Li2Si [R-3m] | r²SCAN+D3(BJ) | DOS near E_F (about ±0.4 eV) 0.182 states/eV per atom
AlBN2 [P3m1], neutral N vacancy (next to 1 B), under -1% of biaxial strain in the (0001) plane, 36-atom cell, from the pure elements | GGA-PBEsol (remark: doubtful) | ΔE_f 4.4 eV
SrLa (11-20) [P-6m2], film 15.4 angstroms in thickness | GGA-PBEsol | surface energy γ 0.6 J m-2
K6NbSbSe8 [R3] | PET-OMat-S (machine-learned potential) | formation enthalpy -1.0 eV per atom
InGaAlP3 [P3m1], neutral Ga-on-P antisite (next to 1 Al and 3 Ga), 24-atom cell, from the pure elements | revPBE (remark: doubtful: it includes the strain energy of another functional's geometry) | ΔE_f 2.6 eV
SrHfTe6 [Amm2] | LDA+SOC (remark: doubtful: it includes the strain energy of another functional's geometry) | formation enthalpy -0.7 eV per atom
Pb2SnSe3 (100) [I4/mmm], film 8.6 angstroms in thickness | r²SCAN+rVV10 | electron affinity χ 3.7 eV
HfZrCoNi3Si4 [P2] | SevenNet-l3i5 (machine-learned potential) | G_VRH 55.91 GPa | aggregate Young's modulus Y (VRH) 152.9 GPa | ω_max(Γ) of the simulation cell 485.9 cm⁻¹ | energy relative to the composition-weighted average of Hf2CoNi3Si4 and Zr2CoNi3Si4 in their C222 forms -0.613 meV/atom | ν_VRH 0.367 | longitudinal sound velocity v_l (polycrystalline) 5.966 km s⁻¹
PtPdGe2 [Pmn21] | GGA-PBEsol | DOS near E_F (about ±0.2 eV) 0.278 states/eV per atom
ordered Mg0.25Zn0.75Te [I-42m] | PBE0@PBE | calculated band gap E_g 3.0 eV; vs experimental value: Mg0.25Zn0.75Te (alloy, F-43m): band gap 2.4 eV (UV-vis-NIR transmittance)
CdSnTe3 (11-20) [R3m], film 4.4 angstroms in thickness | GGA-PBEsol | ionization energy 5.0 eV
BiSb3Se2Te4 [Cm], sheet, 1 layer | RPBE+D3 | ionization energy 4.7 eV